Compound, Space group, System, Functional, Remark, Result, expt.
InGa₂AlAs₄, #8, -, PBEsol, -, volume per atom 24 Å³ per atom, -
LaYO₃ (lanthanum yttrium oxide), #164, +1.2% biaxial strain in the (0001) plane, RPBE+SOC, -, E_strained − E_unstrained 2.954 meV atom⁻¹; avg. in-plane stress (+ = tension) 2.489 GPa, -
Al₄PAs₂Sb, #25, +0.5% uniaxial strain along [001], GFN1-xTB (tight binding), -, E_strained − E_unstrained 0.093 meV atom⁻¹; applied uniaxial stress (σ > 0 for tension) 0.261 GPa, -
Sc₂Se₂Te, -, "nanosheet, on the lattice of Ga2Se2Te", PBE, -, ionisation energy 5.2 eV, -
monoclinic GaAlO3, C2/m, -2% biaxial strain in the (001) plane, PBEsol, -, maximum distance from O to its first-shell neighbors 2.043 Å; strain along the (001) plane normal 1.299 %, -
Pt₈GeSi₇, #6, -0.75% biaxial strain in the (010) plane, r2SCAN, -, volume per atom 15 Å³ per atom, -
Zr2NbCN2, P-3m1, -, vdW-DF, -, density of electronic states g(E) within roughly 0.2 eV on either side of the Fermi level 0.332 states/eV per atom, -
SbTaF₈, #12, -, PBE+D3(BJ), doubtful, harmonic mean of the directional hole effective masses 0.732 m_e, -
Li₆MgCl₈, #225, -0.75% biaxial strain in the (110) plane, LDA, -, ρ 2.354 g/cm³; average nearest-neighbor distance 2.464 Å; minimum first-shell coordination distance d_min of Mg 2.445 Å; maximum distance from Mg to its first-shell neighbors 2.449 Å; strain along the (110) plane normal 0.465 %, -
GaTa, #194, -, PBEsol, -, ρ 9.679 g/cm³; average nearest-neighbor distance 2.548 Å; a-axis length 4.415 Å; c-axis length 5.095 Å; mean distance between the tantalum site and the 4 closest atoms 2.548 Å, -
Al3As2Sb, Cm, -, LDA, doubtful, electron effective mass m* 0.33 m_e, -
ThCN, #12, "+2% biaxial strain in the (100) plane, other dimensions held", r2SCAN, -, theoretical direct band gap 2.441 eV, -
W₃MoO₁₂, #123, +3.38% shear strain between [100] and [001], r2SCAN, -, theoretical direct band gap 0.551 eV, -
SnSb2Se2Te2, -, sheet, HSE06@PBE, doubtful, ionisation energy 4.8 eV, -
SnMgO₂, -, nanosheet, r2SCAN, -, theoretical direct band gap 3.486 eV, -
Ba5Fe4CO13, Pm, -, PBE+U, -, largest atomic spin magnetic moment 4.220 μB, -
WAs2, I4/mmm, -, PBE, -, density of electronic states g(E) within roughly 0.2 eV on either side of the Fermi level 0.761 states/eV per atom; Fermi velocity averaged over the Fermi surface 4.881 10⁵ m/s, -
BiSbS₃, #5, +2.4% biaxial strain in the (100) plane, PBE+D3(BJ), doubtful: it relaxed to a cell whose proportions differ from the given one's by over 8%, theoretical VBM–CBM gap 0.9 eV, -
low-temperature 4H-strontium manganite, -, +3% biaxial strain in the (001) plane, PBEsol, not the ground state, a-axis length 5.600 Å; lattice parameter b 9.657 Å; c-axis length 8.939 Å; ρ 5.237 g/cm³; average nearest-neighbor distance 2.002 Å; minimum first-shell coordination distance d_min of O 1.853 Å, "SrMnO3 (4-layer polytype, C2221): a = 5.444, b = 9.421, c = 9.063 Å (powder, 100 K, combined neutron and synchrotron X-ray Rietveld refinement, on the paper's own axes)"
Pb₂SnTiO₆, #25, -, PBE, -, theoretical direct band gap 1.893 eV, -
TlNbSn₂, #186, -, PET-MAD-S 1.6 (machine-learned potential), -, lowest optical phonon frequency at Γ (imaginary shown as negative) -40.17 cm⁻¹, -
Fe₃PtNi₈, #47, -, EAM (force field), -, G_VRH 65.45 GPa; polycrystalline Young's modulus (Hill) 173.9 GPa, -
alpha-pentatantalum trisilicide, #140, +2.4% biaxial strain in the (001) plane, rSCAN, -, density of electronic states g(E) within roughly 0.4 eV on either side of the Fermi level 0.352 states/eV per atom; E_strained − E_unstrained 24.04 meV atom⁻¹; avg. in-plane stress (+ = tension) 9.778 GPa, -
HgZnSe2, P3m1, at 4.5 GPa, r2SCAN, -, a-axis length 4.059 Å; c-axis length 27.26 Å; ρ 7.241 g/cm³; average nearest-neighbor distance 2.463 Å; minimum first-shell coordination distance d_min of Hg 2.568 Å; maximum distance from Hg to its first-shell neighbors 2.601 Å, -
In2PAs, P-4m2, -, r2SCAN, -, volume per atom 27 Å³ per atom, -
TaMo, #65, +1.6% biaxial strain in the (001) plane, optB88-vdW, -, volume per atom 17 Å³ per atom, -
Mg₂ZrTiO₆, #123, -, rigid-ion Morse (force field), -, elastic stiffness constant C44 72.19 GPa; Poisson's ratio from the Hill-averaged bulk and shear moduli 0.275; vL (polycrystal) 8.945 km/s; polycrystalline transverse sound velocity 4.981 km/s; ΘD (elastic) 710.6 K, -
CaVPd, #57, -, PBE, -, volume per atom 21 Å³ per atom, -
Pb₁₁Si, #1, -, PBE, -, E_form 0.1 eV/atom, -
LiGaS₂ (lithium thiogallate), #4, +3.6% uniaxial strain along [100], PBEsol, -, E_strained − E_unstrained 3.924 meV atom⁻¹; applied uniaxial stress (σ > 0 for tension) 1.844 GPa, -
Ca₂AlTaO₆, #123, -, PBE, doubtful, harmonic mean of the directional hole effective masses 1.226 m_e, -
BaCaSn₂O₆, #225, -, PBEsol, without LO-TO splitting, top zone-centre optical mode 789 cm⁻¹, -